Simulation summary

BiSbTe [P3m1] by PBE+D3(BJ) → lattice constant a 4.377 Å, lattice constant c 17.51 Å, density 7.859 g/cm³, mean distance to the nearest neighbour 3.034 Å
silicon dioxide (SiO2) [C2/c] by GGA-PBEsol → lattice constant a 8.894 Å, lattice constant b 4.946 Å, lattice constant c 8.869 Å, density 2.209 g/cm³, mean distance to the nearest neighbour 1.615 Å, β of the conventional cell 112.2 °; vs experimental value: SiO2 (hexagonal quartz-like): density 2.65 g/cm³
V7BiO12 [Cm] by PBE+U → lattice constant a 10.72 Å, lattice constant b 7.713 Å, lattice constant c 7.558 Å, β of the conventional cell 134.3 °
WMoSe2Te2 [P3m1], -0.5% biaxial strain in the (0001) plane by PBE+D3(BJ) → lattice constant a 3.364 Å, lattice constant c 13.20 Å, density 8.890 g/cm³, mean distance to the nearest neighbour 2.594 Å, shortest distance from Mo to its first shell of neighbours 2.532 Å, longest distance from Mo to its first shell of neighbours 2.703 Å
Ru3MnO8 [C2/m], (001) in-plane biaxial strain of +3% by GGA-PBE → lattice constant a 9.295 Å, lattice constant b 6.280 Å, lattice constant c 4.329 Å, density 6.390 g/cm³, mean distance to the nearest neighbour 1.945 Å, shortest distance from O to its first shell of neighbours 1.930 Å
BaNi8As4 [I4/m] by GGA-PBE → lattice constant a 10.27 Å, lattice constant c 3.720 Å
Mg3N2O8 [P21/c] by GGA-PBE → lattice constant a 4.671 Å, lattice constant b 8.420 Å, lattice constant c 8.592 Å, density 2.676 g/cm³, mean distance to the nearest neighbour 1.533 Å, β of the conventional cell 122.8 °
Cd3Y2In3 [P-6m2] by GGA-PBEsol → lattice constant a 5.119 Å, lattice constant c 9.075 Å, density 6.929 g/cm³, mean distance to the nearest neighbour 2.981 Å
Sc3BiO6 [R3], uniaxial [0001] strain of +1.5% by GGA-PBEsol → lattice constant a 5.479 Å, lattice constant c 14.57 Å, density 5.785 g/cm³, mean distance to the nearest neighbour 2.093 Å, shortest distance from Sc to its first shell of neighbours 2.039 Å, longest distance from Sc to its first shell of neighbours 2.205 Å
CdSn2Se2Te [C2] by GGA-PBEsol → lattice constant a 7.393 Å, lattice constant b 12.48 Å, lattice constant c 4.222 Å, density 6.595 g/cm³, mean distance to the nearest neighbour 2.886 Å
Ti3VSi4 [Pmmm] by GGA-PBEsol → lattice constant a 3.504 Å, lattice constant b 4.176 Å, lattice constant c 7.521 Å, density 4.630 g/cm³, mean distance to the nearest neighbour 2.558 Å
PrH3O3 [P6_3/m] by GGA-PBE → lattice constant a 6.536 Å, lattice constant c 3.738 Å, density 4.609 g/cm³, mean distance to the nearest neighbour 1.197 Å; vs experimental value: a = 6.48, c = 3.77 Å (Y(OH)3 type), density 4.69 g/cm³
Cs3BrI2 [C2/m] by GGA-PBEsol → lattice constant a 18.80 Å, lattice constant b 6.261 Å, lattice constant c 10.86 Å, density 4.663 g/cm³, mean distance to the nearest neighbour 3.773 Å, β of the conventional cell 125.2 °
Pb2HfSnO6 [P4mm], (001) in-plane biaxial strain of +1% by GGA-PBEsol → lattice constant a 4.146 Å, lattice constant c 8.178 Å, density 9.540 g/cm³, mean distance to the nearest neighbour 2.145 Å, shortest distance from Sn to its first shell of neighbours 1.992 Å, longest distance from Sn to its first shell of neighbours 2.085 Å
PbSiP2 [P3m1], -1% biaxial strain in the (0001) plane by PBE+D3(BJ) → lattice constant a 3.683 Å, lattice constant c 8.477 Å, density 4.957 g/cm³, mean distance to the nearest neighbour 2.341 Å, shortest distance from Si to its first shell of neighbours 2.204 Å, longest distance from Si to its first shell of neighbours 2.327 Å
Ba2Cu2PSb [P-6m2] by GGA-PBEsol → lattice constant a 4.348 Å, lattice constant c 9.387 Å, density 5.991 g/cm³, mean distance to the nearest neighbour 2.785 Å, shortest distance from Ba to its first shell of neighbours 3.336 Å, longest distance from Ba to its first shell of neighbours 3.541 Å
Zr2Al3C4 [P6_3/mmc] by GGA-PBE → lattice constant a 3.358 Å, lattice constant c 22.29 Å, density 4.752 g/cm³, mean distance to the nearest neighbour 2.117 Å, shortest distance from Zr to its first shell of neighbours 2.337 Å, longest distance from Zr to its first shell of neighbours 2.486 Å; vs experimental value: Zr2Al3C4 (P63/mmc): a = 3.34 Å (film, in-plane X-ray diffraction); Zr2Al3C4 (P63mc): density 4.73 g/cm³ (ceramic)
PbMg2SeTe2 [Imm2], uniaxial [010] strain of -1% by r²SCAN → lattice constant a 4.498 Å, lattice constant b 4.669 Å, lattice constant c 20.16 Å, density 4.627 g/cm³, mean distance to the nearest neighbour 2.760 Å, shortest distance from Te to its first shell of neighbours 2.779 Å
Nb3IrCo4B2 [P4/mbm] by GGA-PBE → lattice constant a 8.579 Å, lattice constant c 3.307 Å
D019 V3Sn [P6_3/mmc], at 8 GPa by r²SCAN → lattice constant a 5.525 Å, lattice constant c 4.445 Å, density 7.675 g/cm³, mean distance to the nearest neighbour 2.578 Å, shortest distance from Sn to its first shell of neighbours 2.766 Å, longest distance from Sn to its first shell of neighbours 2.821 Å; vs experimental value: V3Sn (P63/mmc) at ambient pressure: a = 5.694, c = 4.555 Å (diffraction)
TaSiC2 [P3m1], P3m1 ordering, 25% unlike pairs by GGA-PBE → lattice constant a 3.236 Å, lattice constant c 10.96 Å, density 7.788 g/cm³, mean distance to the nearest neighbour 1.971 Å
molybdenum phosphide (MoP) [P-6m2] by GGA-PBEsol → lattice constant a 3.206 Å, lattice constant c 3.170 Å, density 7.470 g/cm³, mean distance to the nearest neighbour 2.437 Å; vs experimental value: a = 3.23 Å (hP2), density 7.271 g/cm³ (X-ray)
Ag3Cu3Sn2 [Pm], uniaxial [001] strain of -1% by r²SCAN → lattice constant a 4.889 Å, lattice constant b 4.553 Å, lattice constant c 5.927 Å, density 9.460 g/cm³, mean distance to the nearest neighbour 2.740 Å, shortest distance from Sn to its first shell of neighbours 2.706 Å
YErV2O8 [I-4] by GGA-PBEsol → lattice constant a 5.005 Å, lattice constant c 11.08 Å, density 5.818 g/cm³, mean distance to the nearest neighbour 1.828 Å, shortest distance from Er to its first shell of neighbours 2.333 Å, longest distance from Er to its first shell of neighbours 2.347 Å